DFT results

[r2SCAN+D4] CuAuH2S2 (space group P2/c): calculated least direct gap = 2.21 eV
[r²SCAN] La3Au3Sb4 (space group #220): calculated least direct gap = 0.83 eV; vs experimental value: smallest direct gap = 0.7 eV (polycrystal, optical reflectivity)
[HSE06] TlBr (thallium monobromide) (space group #194): calculated least direct gap = 2.52 eV; vs experimental value: TlBr (CsCl structure, Pm-3m): smallest direct gap = 3.02 eV (4.2 K, X6+ to X6-)
[HSE06] LuAlO3 (lutetium orthoaluminate) (space group #161): calculated least direct gap = 7.01 eV
[HSE06] Cu2SiS3 (space group Imm2): calculated least direct gap = 1.23 eV, density = 3.91 g/cm³, energy above competing phases = 14 meV/atom; vs experimental value: Cu2SiS3 (Cc): band gap = 2.56 eV (powder); Cu2SiS3 (tetragonal): density = 3.63 g/cm³ (300 K, low-temperature allotrope)
[HSE06] IrAsTe (space group #198): calculated least direct gap = 2.01 eV
[HSE06] HgCd(CO3)2 (space group #3): calculated least direct gap = 4.11 eV
[r²SCAN] AsPSe3 (space group #143): calculated least direct gap = 1.24 eV
[HSE06] YSbO4 (space group #13): calculated least direct gap = 4.61 eV, density = 5.99 g/cm³
[HSE06] LiBaSb (space group P63/mmc): calculated least direct gap = 1.45 eV, calculated band gap with spin-orbit coupling = 1.05 eV
[HSE06] CsHoZnTe3 (space group #63) (remark: 4f levels left out): calculated least direct gap = 2.11 eV; vs experimental value: band gap = 2.12 eV (approximate value)
[HSE06] NaSbP2Se6 (space group #4): calculated least direct gap = 2.57 eV
[HSE06] Rb3LuF6 (space group #139): calculated least direct gap = 6.77 eV
[HSE06+D3] HgI (space group R-3m): calculated least direct gap = 2.75 eV, density = 6.95 g/cm³; vs experimental value: HgI (tetragonal, I4/mmm): density = 7.7 g/cm³ (298 K)
[HSE06] LiBC2 (space group #63): calculated least direct gap = 0.50 eV
[HSE06] CsLuS2 (space group #194): calculated least direct gap = 3.89 eV
[HSE06] AgScCl4 (space group #13): calculated least direct gap = 4.07 eV
[HSE06] NH4Ga(HPO3)2 (space group #173): calculated least direct gap = 6.59 eV
[HSE06] BaPbZr2O6 (space group #146): calculated least direct gap = 5.08 eV, density = 7.05 g/cm³, energy above competing phases = 26 meV/atom
[HSE06] NaBiF4 (sodium bismuth tetrafluoride) (space group #123): calculated least direct gap = 6.49 eV
[HSE06] BaGa12O19 (barium hexagallate) (space group #186): calculated least direct gap = 4.11 eV
[HSE06] Na2HgSiS4 (space group #82): calculated least direct gap = 3.52 eV
[HSE06] Y2O2(CN2) (space group P-3m1): calculated least direct gap = 5.23 eV
[HSE06] NiCr2S4 (space group #12): calculated least direct gap = 1.39 eV
[r²SCAN] NaAlSeS (space group #33): calculated least direct gap = 3.91 eV
[HSE06] CuHS (space group #31): calculated least direct gap = 2.40 eV
[HSE06] Na4ZnPCl3 (space group #194): calculated least direct gap = 2.50 eV
[HSE06] Ba2PbO3 (space group #150): calculated least direct gap = 3.70 eV
[HSE06] NaLiO (space group #198): calculated least direct gap = 4.25 eV
[HSE06] LiGeAsTe3 (space group P3m1): calculated least direct gap = 1.00 eV
[HSE06] Ag3SbSe4 (space group #31): calculated least direct gap = 0.88 eV
[HSE06] NaAsSeS (space group Cc): calculated least direct gap = 1.56 eV